Calculated properties

When elpasolite Cs₂NaYF₆ (space group No. 225) is calculated with vdW-DF-cx, the calculated smallest valence-to-conduction band gap at the same k-point is 7.188 eV.
Measurements on unstrained AgCrO2 (R-3m) find a volume of 11.90 Å³/atom (diffraction). When AgCrO₂ (space group No. 12) (-3% biaxial strain in the (100) plane) is calculated with PBEsol, the V/N is 11.2 Å3/atom.